Within PBE, CsCl-type RuZr (under biaxial strain of -1.2% in the (001) plane) is found to have a volume of 17.3 Å³/atom. In the lab, unstrained RuZr (Pm-3m) shows a volume of 17.16 Å³/atom (diffraction).
WC-type NbN in P-6m2 was studied in LDA, where its volume equals 10.5 Å³/atom. Measurements on it find a volume of 10.44 Å³/atom (diffraction).
hexagonal C$_{2}$TaTi in P6$_{3}$mc (P = 5 GPa) was studied in PBE, where its density of states N(E) averaged over approximately E$_{F}$ ± 0.2 eV equals 0.522 states/eV per atom.
triclinic CrGe$_{3}$Na$_{2}$O$_{9}$ in P1 was studied in r²SCAN, where its maximum atom-resolved spin moment equals 2.110 Bohr magnetons.
hexagonal ordered AlSe$_{0.5}$S$_{0.5}$ in P$\bar{6}$m2 was studied in PBE+D3(BJ), where its reciprocal of the direction-averaged inverse hole effective mass equals 0.514 m₀, its G$_{H}$ equals 19.90 GPa, its polycrystalline Young's modulus (Hill) equals 49.58 GPa, its elastic stiffness constant C$_{11}$ equals 102.4 GPa and its elastic stiffness constant C$_{12}$ equals 27.71 GPa.
rhombohedral Al$_{3}$O$_{6}$V in R3 was studied in MACE-MPA-0 (machine-learned potential), where its lowest optical phonon frequency at Γ (imaginary shown as negative) equals 215.6 cm⁻¹.
A sheet of IrRuCl6 was studied in PBE, where its density of states N(E) averaged over approximately E$_{F}$ ± 0.2 eV equals 0.900 states/eV per atom, its DOS spin polarization near E$_{F}$ equals -95.97 % and its maximum atom-resolved spin moment equals 0.695 Bohr magnetons.
Within PBEsol, Sn2TiSiO8 in I-4m2 (remark: without LO-TO splitting) is found to have a top zone-centre optical mode of 918 cm⁻¹.
wurtzite InP in P63mc (+1% uniaxial strain along [0001]) was studied in r²SCAN, where its average lateral strain equals -0.213 %.
MnC2O6 in P21/c (-1.2% biaxial strain in the (001) plane) was studied in r2SCAN+D3(BJ), where its maximum distance from O to its first-shell neighbors equals 1.299 Å and its out-of-plane strain ε$_{⊥}$ for the (001) orientation equals 1.013 %.
Within WC, a 2D sheet of Bi$_{2}$SeTe$_{2}$ is found to have an electron effective mass m* of 0.09 m₀.
rhombohedral Al$_{4}$C$_{2}$Sn in R3m was studied in PET-OMAD-S (machine-learned potential) (remark: doubtful: it includes the strain energy of another functional's geometry), where its ΔE$_{f}$ equals 0.11 eV per atom.